PBE gives rutile germanium dioxide (space group P42/mnm, tetragonal) a volume of 9.8 Å³ per atom. Measurements on it find a volume of 9.21 Å³/atom (diffraction).
PBEsol+D3(BJ) predicts that Cd2SeTe (space group R3m, rhombohedral) has a calculated smallest direct gap of 0.191 eV.
LDA predicts that scandium gallium nitride (ScGaN2) (space group C2/m, monoclinic) (+3% (001) biaxial strain) has a volume of 10.5 Å³ per atom.
PBEsol predicts that wurtzite GaSb (space group P63mc) (remark: without LO-TO splitting) has a highest zone-center phonon of 224 cm⁻¹. In experiments on GaSb (zinc blende, F-43m), the highest zone-centre phonon is 225.6 cm⁻¹ (Raman scattering).
rev-vdW-DF2 gives TiReTe4 (space group P-6m2) (at 4 GPa) a volume of 24.2 Å³ per atom.
LDA predicts that H2CdGeO4 (space group Pm) has a formation energy of -1.56 eV per atom.
PET-OMat-S (machine-learned potential) predicts that ZnSnO3 (space group C2/m) (+1% uniaxial strain along [010]) has an energy relative to the unstrained cell of 0.804 meV/atom and a uniaxial stress, positive in tension of 2.026 GPa.
PBE predicts that Al2AsBi (space group P3m1, trigonal) has a bulk modulus of 49 GPa.
PBEsol gives Ni4RhCoMg2C2 (space group I4/mmm, tetragonal) a density of states at the Fermi level of 0.772 states/eV per atom.
PBE gives strontium hafnium ruthenium oxide (Sr2HfRuO6) (space group P4/mbm, tetragonal) a formation energy of -2.60 eV per atom.
PET-OMAD-S+D3(BJ) (machine-learned potential) gives magnesium zinc oxide (Mg3Zn2O5) (space group R-3m, rhombohedral) (under 2 GPa) a volume of 9.2 Å³ per atom.
PBE gives copper nickel fluoride (CuNiF4) (space group Cmmm, orthorhombic) (+1.5% axial strain in the [100] direction) (remark: doubtful) a lattice constant a of 6.752 Å, a lattice constant b of 6.769 Å, a lattice constant c of 3.098 Å, a density of 4.650 g/cm³, a mean distance to the nearest neighbour of 2.024 Å and a shortest distance from F to its first shell of neighbours of 2.012 Å.